How well do first-principles methods describe geikielite (MgTiO3) (R-3)?

Density: calculated: DFT-PBEsol 3.912 g/cm³; optB86b-vdW 3.87 g/cm³; DFT-PBE 3.793 g/cm³; r2SCAN+rVV10 3.93 g/cm³; PBE0 3.92 g/cm³; HSEsol 4 g/cm³; DFT-HSE06 3.92 g/cm³; r2SCAN+U 3.89 g/cm³; DFT (LDA) 4.029 g/cm³; vdW-DF3-opt2 3.88 g/cm³; rev-vdW-DF2 3.862 g/cm³; HSE06+D3 4.03 g/cm³; DFT-r2SCAN 3.9 g/cm³; r2SCANh 3.93 g/cm³ | expt.: 3.976 g/cm³ (geikielite, single crystal, natural mineral, may contain a little Fe, specific gravity); 3.89 g/cm³
Highest zone-center phonon (calculated without LO-TO splitting): calculated: DFT-PBE 689.1 cm⁻¹; DFT (LDA) 718 cm⁻¹; MACE-MPA-0 (machine-learned potential) 698 cm⁻¹; DFT-PBEsol 702.1 cm⁻¹; r2SCAN+D3 725 cm⁻¹; RPBE 678 cm⁻¹; PBEsol, harmonic, on the crystal relaxed again in that 702 cm⁻¹; PET-MAD-S 1.6 (machine-learned potential) 693.9 cm⁻¹; PBE0 728 cm⁻¹; PET-OMAD, harmonic, on a structure that the potential relaxed and DFT didn't 695 cm⁻¹; MS2 709 cm⁻¹; DFT-HSE06 727 cm⁻¹; r2SCAN+D4 722 cm⁻¹; DFT-r2SCAN 717 cm⁻¹ | expt.: 714 cm⁻¹ (powder, 293 K, Raman spectroscopy)
Bulk modulus: calculated: DFT-PBE 160.3 GPa; PBE0 181 GPa; RPA, on the r2SCAN structure 176 GPa; r2SCAN+D4 181 GPa; revPBE+D3 169 GPa; DFT-HSE06 181 GPa; vdW-DF2, under hydrostatic pressure 151 GPa; rigid-ion Morse (force field) 164.7 GPa; vdW-DF2 152 GPa; DFT-r2SCAN 179 GPa; DFT-PBEsol 175.2 GPa; r2SCAN+D3 184 GPa; DFT (LDA) 187 GPa; PET-OMAD-S (machine-learned potential) 168.3 GPa | expt.: 161 GPa (single crystal, high-pressure single-crystal X-ray diffraction)
Lattice constant c: calculated: DFT-PBEsol 13.85 Å; r2SCAN+rVV10 13.83 Å; LAK 13.92 Å; SCAN 13.83 Å; revPBE 14.16 Å; DFT-r2SCAN 13.87 Å; vdW-DF2 14.2 Å; optB88-vdW 13.95 Å; DFT-HSE06 13.87 Å; DFT-PBE 14.03 Å; revTPSS 13.9 Å; r2SCAN0 13.79 Å; PBE0 13.87 Å; DFT (LDA) 13.69 Å | expt.: 13.905 Å (geikielite, powder, 298 K, after cooling from 890 C, X-ray diffraction); 13.898 Å (geikielite, ilmenite type, 299 K, X-ray diffraction); 13.89 Å (ilmenite, powder); 13.903 Å (powder X-ray diffraction)
Transverse speed of sound: calculated: PET-OMAD-S (machine-learned potential) 4.723 km/s; rigid-ion Morse (force field) 4.571 km/s; DFT-PBE 4.704 km/s; DFT-PBEsol 4.795 km/s; SevenNet-0 (machine-learned potential) 4.452 km/s; PET-MAD-S 1.6 (machine-learned potential) 4.848 km/s; PET-OMat-S (machine-learned potential) 4.692 km/s; r2SCAN+D3(BJ) 4.975 km/s; DFT-r2SCAN 4.979 km/s; DFT (LDA) 4.848 km/s; PET-MAD-S 1.6+D3(BJ) (machine-learned potential) 4.891 km/s | expt.: 4.49 km/s (ilmenite structure, polycrystal)
Longitudinal speed of sound: calculated: DFT-PBE 8.472 km/s; DFT-PBEsol 8.686 km/s; rigid-ion Morse (force field) 8.454 km/s; r2SCAN+D3(BJ) 8.923 km/s; SevenNet-0 (machine-learned potential) 8.271 km/s; PET-MAD-S 1.6 (machine-learned potential) 8.608 km/s; PET-MAD-S 1.6+D3(BJ) (machine-learned potential) 8.707 km/s; DFT-r2SCAN 8.926 km/s; DFT (LDA) 8.817 km/s; PET-OMAD-S (machine-learned potential) 8.527 km/s; PET-OMat-S (machine-learned potential) 8.452 km/s | expt.: 8.38 km/s (ilmenite structure, polycrystal)